Calculated properties

Calculations on ZnBeO2 (I-42d) with DFT-PBEsol yield an atomic volume of 9.0 A^3/atom. With rev-vdW-DF2, we obtain for 2H-tungsten(IV) sulfide an atomic volume of 18.0 A^3/atom. As measured, WS2 (P63/mmc) has a volume of 17.68 Å³/atom (diffraction).